DFT results

At the DFT-PBEsol level, ScTa2Sn4 (I4/mmm) (remark: without LO-TO splitting) shows a maximum zone-center phonon frequency (no LO-TO splitting) of 200 cm^-1.

At the BEEF-vdW level, GaCo2Ge (Fm-3m, cubic) (remark: without LO-TO splitting) shows a maximum zone-center phonon frequency (no LO-TO splitting) of 209 cm^-1.

According to MACE-MPA-0 (machine-learned potential), PdFe3 (Immm, orthorhombic) (remark: without LO-TO splitting) has a maximum zone-center phonon frequency (no LO-TO splitting) of 243 cm^-1.

At the PET-OMat-S (machine-learned potential) level, NiZrSi (P-62m, hexagonal) (remark: without LO-TO splitting) shows a maximum zone-center phonon frequency (no LO-TO splitting) of 410 cm^-1.

At the PET-OMat-S (machine-learned potential) level, Pb3BiPu4 (Pm-3m, cubic) (remark: not the ground state; without LO-TO splitting) shows a maximum zone-center phonon frequency (no LO-TO splitting) of 105 cm^-1.

According to PET-OMat-S (machine-learned potential), Pb4MnS2Te3 (I4mm, tetragonal) (remark: without LO-TO splitting) has a maximum zone-center phonon frequency (no LO-TO splitting) of 199 cm^-1.

According to PET-OMat-S (machine-learned potential), Hf2Co6C (Fm-3m) (remark: without LO-TO splitting) has a maximum zone-center phonon frequency (no LO-TO splitting) of 611 cm^-1.

At the PET-OMat-S (machine-learned potential) level, Sc2InSe4Cl (C2/m) (remark: without LO-TO splitting) shows a maximum zone-center phonon frequency (no LO-TO splitting) of 224 cm^-1.

At the r2SCAN+D3(BJ) level, C4H5BrN2O (P-1, triclinic) (at 2 GPa) (remark: without LO-TO splitting) shows a maximum zone-center phonon frequency (no LO-TO splitting) of 3632 cm^-1.

According to PET-OMAD-S+D3(BJ) (machine-learned potential), C6H21AlN3P (Cc, monoclinic) (remark: without LO-TO splitting) has a maximum zone-center phonon frequency (no LO-TO splitting) of 3038 cm^-1.

According to PET-OMat-S (machine-learned potential), NbTi3Si2 (Fmm2, orthorhombic) (remark: without LO-TO splitting) has a maximum zone-center phonon frequency (no LO-TO splitting) of 429 cm^-1.

At the DFT-PBEsol level, TaV2C2 (C2/c, monoclinic) (remark: without LO-TO splitting) shows a maximum zone-center phonon frequency (no LO-TO splitting) of 735 cm^-1.

At the DFT-r2SCAN level, SrRbSb (P6_3/mmc, hexagonal) (remark: without LO-TO splitting) shows a maximum zone-center phonon frequency (no LO-TO splitting) of 119 cm^-1.

At the DFT-PBEsol level, rock-salt InN (Fm-3m) (remark: without LO-TO splitting) shows a maximum zone-center phonon frequency (no LO-TO splitting) of 277 cm^-1. In the lab, InN (F-43m) shows a highest zone-centre phonon of 457 cm⁻¹ (film, Raman scattering).

According to MACE-MPA-0 (machine-learned potential), Hg3SnS4 (P-43m, cubic) (remark: without LO-TO splitting) has a maximum zone-center phonon frequency (no LO-TO splitting) of 226 cm^-1.

According to DFT-PBEsol, AgNi (Pmma, orthorhombic) (remark: without LO-TO splitting) has a maximum zone-center phonon frequency (no LO-TO splitting) of 232 cm^-1.

At the SevenNet-0 (machine-learned potential) level, ZnPt6Nb (P4/mmm, tetragonal) (remark: without LO-TO splitting) shows a maximum zone-center phonon frequency (no LO-TO splitting) of 144 cm^-1.

At the PET-OMat-S (machine-learned potential) level, CuAu-ordered InCuS2 (remark: without LO-TO splitting) shows a maximum zone-center phonon frequency (no LO-TO splitting) of 289 cm^-1. Experimentally, InCuS2 (I-42d) has a highest zone-centre phonon of 328 cm⁻¹ (infrared spectroscopy).

According to DFT-PBEsol, Bi2S2Te (I4/mmm, tetragonal) (remark: without LO-TO splitting) has a maximum zone-center phonon frequency (no LO-TO splitting) of 287 cm^-1.

According to PET-OMat-S (machine-learned potential), In2Au4SbBi (Fmmm, orthorhombic) (remark: doubtful: it relaxed to a cell whose proportions differ from the given one's by over 8%; without LO-TO splitting) has a maximum zone-center phonon frequency (no LO-TO splitting) of 126 cm^-1.

At the DFT-r2SCAN level, NbSr3N3 (Cmcm, orthorhombic) (remark: without LO-TO splitting) shows a maximum zone-center phonon frequency (no LO-TO splitting) of 750 cm^-1.

According to MACE-MPA-0 (machine-learned potential), Pt2ZrLaGe2 (P-3m1, trigonal) (remark: without LO-TO splitting) has a maximum zone-center phonon frequency (no LO-TO splitting) of 207 cm^-1.

At the DFT (LDA) level, Na2CsP (Fm-3m, cubic) (remark: without LO-TO splitting) shows a maximum zone-center phonon frequency (no LO-TO splitting) of 151 cm^-1.

At the MACE-MPA-0+D3(BJ) (machine-learned potential) level, LiSeO4 (P-1, triclinic) (remark: without LO-TO splitting) shows a maximum zone-center phonon frequency (no LO-TO splitting) of 852 cm^-1.

According to PET-OMAD-S (machine-learned potential), Na2InGaTe4 (I-42m) (remark: without LO-TO splitting) has a maximum zone-center phonon frequency (no LO-TO splitting) of 217 cm^-1.

According to HSE06+D3(BJ), borazine (BNH2) (remark: without LO-TO splitting) has a maximum zone-center phonon frequency (no LO-TO splitting) of 3649 cm^-1. As measured, BNH2 (P43212) has a highest zone-centre phonon of 3442 cm⁻¹ (105 K, ATR infrared spectroscopy).

According to PET-OMAD-S (machine-learned potential), Hg5Se4Te (P3m1, trigonal) (remark: without LO-TO splitting) has a maximum zone-center phonon frequency (no LO-TO splitting) of 176 cm^-1.

According to rVV10, C18H12Br4 (P-1, triclinic) (at 2 GPa) (remark: without LO-TO splitting) has a maximum zone-center phonon frequency (no LO-TO splitting) of 3142 cm^-1.

At the DFT-HSE06 level, Cu3IrMg4 (P4/mmm, tetragonal) (remark: without LO-TO splitting) shows a maximum zone-center phonon frequency (no LO-TO splitting) of 323 cm^-1.

According to PET-MAD-S 1.6 (machine-learned potential), B6N3As2Sb (Cm) (remark: without LO-TO splitting) has a maximum zone-center phonon frequency (no LO-TO splitting) of 1079 cm^-1.

At the DFT-r2SCAN level, GaCrVC (P-3m1, trigonal) (remark: without LO-TO splitting) shows a maximum zone-center phonon frequency (no LO-TO splitting) of 710 cm^-1.

According to DFT-PBEsol, CuPdPtMn (F-43m, cubic) (remark: not the ground state; without LO-TO splitting) has a maximum zone-center phonon frequency (no LO-TO splitting) of 227 cm^-1.